Simulation summary

1. rhombohedral AlIn$_{4}$As$_{4}$Sb (R3m): MGGAC calculated band gap 1.11 eV
2. triclinic AuKSe$_{2}$O$_{8}$ (P$\bar{1}$), in the unit cell of RbAuSe$_{2}$O$_{8}$: PBEsol (remark: without LO-TO splitting) top zone-centre optical mode 940 cm-1
3. orthorhombic Zr-Ru-Au-Zn compound ZrRuAuZn (Pmmm): HSE06 frequency of the lowest Γ-point optical mode (negative values denote imaginary frequencies) 108.2 cm-1
4. Nb2AgC (R-3m): LDA density of states within about 0.2 eV of the Fermi energy 0.487 states/eV per atom, mean Fermi velocity ⟨v$_{F}$⟩ 4.545 10⁵ m/s
5. trigonal Al$_{3}$InN$_{2}$As$_{2}$ (P3m1): HSE12s cell volume per atom 17.3 Å^3/atom
6. orthorhombic Ga$_{5}$PAsSb$_{3}$ (Imm2): PBE0 calculated band gap 1.48 eV
7. 2H-carborundum (P6$_{3}$mc): HSE06 calculated band gap 3.16 eV [observed: band gap 3.2 eV (2H)]
8. tetragonal ZrTi$_{3}$Co$_{4}$Si$_{4}$ (zirconium titanium cobalt silicide) (I4mm): SevenNet-0 (machine-learned potential) (remark: doubtful: it relaxed to a cell whose proportions differ from the given one's by over 8%) formation energy per atom -0.81 eV/atom
9. monoclinic B$_{2}$Si$_{3}$GeP$_{2}$ (C2): HSE06 cell volume per atom 15.5 Å^3/atom
10. Ag1 Bi2 In2 Pd1 (#22): PET-MAD-S 1.6 (machine-learned potential) (remark: without LO-TO splitting) top zone-centre optical mode 141 cm-1
11. orthorhombic Hf-Ga compound HfGa$_{2}$ (Cmcm): r2SCAN density of states within about 0.2 eV of the Fermi energy 0.470 states/eV per atom
12. TaIrSi (F-43m), -4.5% uniaxial strain along [111]: PET-MAD-S 1.6 (machine-learned potential) cell volume per atom 17.0 Å^3/atom [observed: unstrained TaIrSi (Pnma): volume 14.64 Å³/atom (diffraction)]
13. hexagonal lutecium (P6$_{3}$/mmc): HSE06 calculated band gap 0.00 eV [observed: band gap 0 eV (a metal, no gap)]
14. tetragonal Zn$_{5}$S$_{3}$Se$_{2}$ (I$\bar{4}$m2): rMS-RPBEl cell volume per atom 21.4 Å^3/atom
15. MgCd2SSe2 (P3m1): r2SCAN calculated band gap 0.75 eV
16. In4 S2 Se1 Te1 (R3m): PBEsol+D3(BJ) (remark: doubtful: it includes the strain energy of another functional's geometry) formation energy per atom -0.44 eV/atom
17. monoclinic PtPdSe$_{4}$ (platinum palladium selenide) (P2$_{1}$/c): rVV10 frequency of the lowest Γ-point optical mode (negative values denote imaginary frequencies) 15.30 cm-1
18. rhombohedral La$_{3}$N$_{2}$ (lanthanum nitride) (R$\bar{3}$m), in the unit cell of Y$_{3}$N$_{2}$: rVV10 density of states within about 0.2 eV of the Fermi energy 0.420 states/eV per atom
19. tetragonal Zn$_{4}$S$_{2}$SeTe (I$\bar{4}$2m): LDA cell volume per atom 21.5 Å^3/atom
20. tetragonal TaNbN (tantalum niobium nitride) (P4/nmm): HSE06 density of states within about 0.2 eV of the Fermi energy 0.453 states/eV per atom, Hill-averaged shear modulus G$_{H}$ 120.2 GPa, VRH Young's modulus 315.3 GPa, C$_{11}$ 478.8 GPa, C$_{12}$ 176.1 GPa, C$_{13}$ 196.2 GPa
21. YMo2B6 (P6/mmm): MACE-MPA-0 (machine-learned potential) Hill-averaged shear modulus G$_{H}$ 165.3 GPa, VRH Young's modulus 400.4 GPa, C$_{11}$ 494.7 GPa, C$_{12}$ 78.51 GPa, C$_{13}$ 153.0 GPa, C$_{33}$ 335.3 GPa
22. cubic Ba$_{2}$AgAs (barium silver arsenide) (Fm$\bar{3}$m): PBEsol cell volume per atom 30.7 Å^3/atom
23. monoclinic Ag$_{2}$La$_{2}$Sr$_{2}$SeS$_{5}$ (Cm): DD-RSH-CAM+SOC calculated band gap 2.43 eV
24. CdHg5S2Se4 (P1), +1% biaxial strain in the (001) plane, other dimensions held: r2SCAN strain energy E$_{s}$ 2.011 meV/atom, average in-plane stress (σ$_{xx}$ + σ$_{yy}$)/2 (tensile > 0) 1.118 GPa
25. orthorhombic Au$_{2}$SiSe$_{3}$ (Imm2): r²SCAN-L density of states within about 0.2 eV of the Fermi energy 0.245 states/eV per atom
26. hexagonal NbWS$_{2}$Se$_{2}$ (P$\bar{6}$m2): rVV10 cell volume per atom 20.7 Å^3/atom
27. rhombohedral V$_{4}$Si$_{3}$Ge (R3): r2SCAN density of states within about 0.4 eV of the Fermi energy 0.551 states/eV per atom, max. Γ phonon freq. (computed cell) 460.2 cm-1, E$_{mix}$ (ref. VGe and VSi, both P213) 8.186 meV/atom
28. monoclinic Sn$_{3}$Se$_{2}$Te (P2$_{1}$/m), in the unit cell of Pb$_{3}$Se$_{2}$Te: GW (G0W0@r²SCAN) calculated E$_{g}$ (direct) 0.543 eV
29. trigonal Pt$_{2}$SnS$_{4}$Se$_{2}$ (P3m1), under uniaxial strain of -3% in the [1$\bar{1}$00] direction: r²SCAN+D3(BJ) cell volume per atom 20.8 Å^3/atom
30. rhombohedral La-In-Ga compound La$_{4}$In$_{3}$Ga (R$\bar{3}$m): r2SCAN density of states within about 0.2 eV of the Fermi energy 0.486 states/eV per atom
31. ZrSnPtS6 (P3m1), +0.75% shear strain between [1-100] and [0001]: DD-r²SCANH calculated E$_{g}$ (direct) 2.057 eV
32. tetragonal TiGeO$_{4}$ (I$\bar{4}$m2): r2SCAN (remark: without LO-TO splitting) top zone-centre optical mode 765 cm-1